Computed values

| formula | symmetry | case | method | remark | result | measured |
|---|---|---|---|---|---|---|
| Hf₂SSe₂Te | P3m1 | neutral missing Te atom, (0001) biaxial strain ε = +1.2% (indexed on the ordered crystal's axes), 24 atoms per cell, elemental reference states | DFT-PBE | doubtful: it includes the strain energy of another functional's geometry | formation energy 2.68 eV | - |
| BN | P6̄m2 | 2D sheet, 1L | hybrid DFT (HSE06) | - | calculated minimum direct band gap 6.123 eV | BN (hexagonal (h-BN), P63/mmc): smallest direct gap = 6.45 eV (film, doped, 300 K, photocurrent excitation spectroscopy) |
| Al₅InTe₃Se₃ | - | 2D sheet | HSE06@PBE | doubtful | EA 3.32 eV | - |
| HfZrSe₂Te₂ | Pm | 2D sheet, 3 ML | PBE+D3(BJ) | - | energy of cleavage 0.50 J/m² | - |
| NiCu | P6̄m2 | substitutional Co on the Cu site, with 5.56% cobalt | DFT (LDA) | doubtful | max. atomic spin moment ms 1.614 μB | - |
| LaScAl2O6 | Imm2 | - | DFT-PBEsol | - | lattice parameter a 5.298 Å; length of lattice vector b 7.403 Å; unit-cell edge length c 5.218 Å; density ρ 5.417 g/cc; average nearest-neighbor distance 1.959 Å; shortest interatomic distance 1.874 Å | - |
| SnP | - | thin film exposing the (100) face, about 12 Å thick, with aluminum in place of the outermost tin | DFT-PBEsol | - | average nearest-neighbor distance 2.475 Å; geometric thickness (center to center of the outermost atoms) 9.795 Å; nearest-neighbour distance from a substitution site to the rest of the slab 2.300 Å | - |
| (001) B1 NbC surface | - | d_slab = 11.2 Å | MEAM (force field) | - | γ_surf 2.47 J/m² | NbC (Fm-3m): mean surface energy = 2.35 J/m² |
| Mg2HfZrO6 | R3 | - | DFT-PBE | - | isotropic shear modulus μ (Hill approximation) 72.82 GPa; E_VRH 187.5 GPa; highest Γ-point phonon frequency of the simulation cell 651.5 1/cm; ΔE_mix vs. R3̄ MgHfO₃ and R3̄ MgZrO₃ 0.183 meV per atom; VRH Poisson's ratio 0.287; polycrystalline longitudinal sound velocity 6.461 km/s | - |
| (010) CoPtSi₂ surface | Pmc2₁ | d_slab = 5.9 Å | DFT-PBEsol | - | calculated band gap Eg 0.00 eV | - |
| TaMoS3Se | P3m1 | neutral S-on-Ta antisite, 24-atom cell, from the pure elements | revTPSS | doubtful: it includes the strain energy of another functional's geometry | formation energy 4.57 eV | - |
| GeTiO₃ | R3̄ | 2D sheet, 2 ML | DFT (LDA) | - | hole eff. mass (directional harmonic avg.) 0.610 m0 | - |